{"formula": "Hf4CuZn", "sg": "P4/mmm", "case": "(110) surface, 6.7 Å film", "xc": "PBEsol", "density of states within about 0.2 eV of the Fermi level [states/eV per atom]": 1.298}
{"formula": "Rb2AsOF5", "sg": "I4mm", "xc": "r²SCAN", "computed band gap [eV]": 4.2}
{"formula": "NpB2C", "sg": "R-3m", "xc": "r²SCAN", "density of states within about 0.4 eV of the Fermi level [states/eV per atom]": 0.530, "spin polarisation near the Fermi level [%]": 58.12, "largest spin moment on one atom [μB]": 3.352, "lab value": "ordered moment 0.3 μB (for Np, 4 K, 237Np Mössbauer spectroscopy)"}
{"formula": "SnGe2N4", "sg": "Fd-3m", "xc": "PBEsol", "bulk modulus [GPa]": 210}